{"compound": "GdIr3", "space_group": "R-3m", "method": "DFT (PBEsol)", "magnetization M [μ_B/atom]": 1.7}
{"compound": "LiYCu4", "space_group": "F-43m", "system": "under uniaxial strain of -2.25% in the [110] direction", "method": "DFT (PBE)", "mean atomic volume [Å³ per atom]": 15}
{"compound": "Zn2Mn3SbO8", "space_group": "P6_3mc", "method": "PBE+U", "unit-cell parameter a [angstrom]": 6.116, "lattice constant c [angstrom]": 10.30}
{"compound": "NiCdIn8", "space_group": "C222", "method": "revPBE", "electronic DOS in a window of about ±0.2 eV centered on the Fermi energy [states/eV per atom]": 0.455}
{"compound": "theta-Al2O3", "system": "+4.5% equibiaxial strain in (001)", "method": "HSE06@PBE", "computed minimum vertical band gap [eV]": 5.610, "experiment": "unstrained Al2O3 (α, R-3c): band gap = 8.7 eV (single crystal)"}
{"compound": "NbMoS3Se", "space_group": "P3m1", "method": "GFN1-xTB (tight binding)", "remark": "doubtful: it relaxed to a cell whose proportions differ from the given one's by over 8%; without LO-TO splitting", "ω_max(Γ) [1/cm]": 389}
{"compound": "Pb3C2Ge", "space_group": "Pm", "method": "DFT (PBE)", "remark": "doubtful: the result may have an error that comes from the set-up or the analysis", "d_avg (Pb site to first-shell neighbours) [angstrom]": 2.410}
{"compound": "NaBiTe2", "space_group": "R-3m", "method": "LAK", "remark": "doubtful: it includes the strain energy of another functional's geometry", "ΔEf [eV/atom]": -0.5}
{"compound": "As2Se3", "space_group": "P2_1/c", "method": "PBE+D3(BJ)", "unit-cell parameter a [angstrom]": 4.074, "unit-cell parameter b [angstrom]": 9.704, "lattice constant c [angstrom]": 12.82, "density [g/cm³]": 5.330, "average nearest-neighbor distance [angstrom]": 2.441, "interaxial angle β in the conventional cell [degrees]": 108.0, "experiment": "a = 4.284 Å (X-ray diffraction, on the paper's own axes), density = 4.85 g/cm³ (monoclinic, single crystal, 293 K)"}
{"compound": "SnGeSe4", "space_group": "P-3m1", "method": "rVV10", "remark": "without LO-TO splitting", "ω_max(Γ) [1/cm]": 244}
{"compound": "wurtzite SiGe", "method": "DFT-LDA", "polycrystalline longitudinal elastic wave velocity vl [km s⁻¹]": 6.419, "transverse elastic wave velocity in the polycrystal [km s⁻¹]": 3.880, "Debye temperature from elastic constants [K]": 466.1}
{"compound": "LuNbO4", "space_group": "P-4m2", "method": "hybrid DFT (HSE06)", "computed minimum vertical band gap [eV]": 3.448}
{"compound": "Ge3Sn3N8", "space_group": "R-3m", "system": "-2% equibiaxial strain in (11-20)", "method": "DFT (PBEsol)", "mean atomic volume [Å³ per atom]": 11}
{"compound": "AlBN2", "space_group": "P3m1", "method": "DFT (PBE)", "effective mass of electrons [mₑ]": 0.50}
{"compound": "orthorhombic GeS", "system": "+3.6% equibiaxial strain in (100)", "method": "HSE06@PBE", "computed minimum vertical band gap [eV]": 2.145, "experiment": "unstrained GeS (Pnma): smallest direct gap = 1.59 eV (single crystal, 295 K, photoreflectance)"}
{"compound": "SnSi2O6", "space_group": "C2", "method": "rigid-ion Morse (force field)", "mean atomic volume [Å³ per atom]": 15}
{"compound": "wurtzite GaP", "space_group": "P63mc", "method": "MACE-MPA-0 (machine-learned potential)", "mean atomic volume [Å³ per atom]": 21, "experiment": "GaP (F-43m): volume = 20.24 Å³/atom (diffraction)"}
{"compound": "ZrHfSi2", "space_group": "Pmmm", "method": "DFT (r2SCAN)", "electronic DOS in a window of about ±0.2 eV centered on the Fermi energy [states/eV per atom]": 0.398, "mean carrier speed at the Fermi energy [10⁵ m/s]": 4.534}
{"compound": "GeSi2O6", "space_group": "C222", "system": "-1% uniaxial strain along [001]", "method": "PET-OMat-S (machine-learned potential)", "mean atomic volume [Å³ per atom]": 15}
{"compound": "Hf2TaNbC4", "space_group": "C2/m", "system": "-0.5% biaxial strain in the (001) plane", "method": "BLYP", "electronic DOS in a window of about ±0.2 eV centered on the Fermi energy [states/eV per atom]": 0.301}
{"compound": "TlI", "system": "atomically thin sheet", "method": "DFT (PBEsol)", "effective mass of electrons [mₑ]": 0.23}
{"compound": "CdZn2Se3", "space_group": "P3m1", "method": "PBE+D3", "mean atomic volume [Å³ per atom]": 25}
{"compound": "H2TaBiS6", "space_group": "R3", "system": "using the H2TaNbS6 cell parameters", "method": "DFT-LDA", "electronic DOS in a window of about ±0.2 eV centered on the Fermi energy [states/eV per atom]": 0.456}
{"compound": "CuCoNbO4", "space_group": "P4_122", "method": "DFT (r2SCAN)", "largest single-site spin moment (m_max) [μ_B]": 2.640}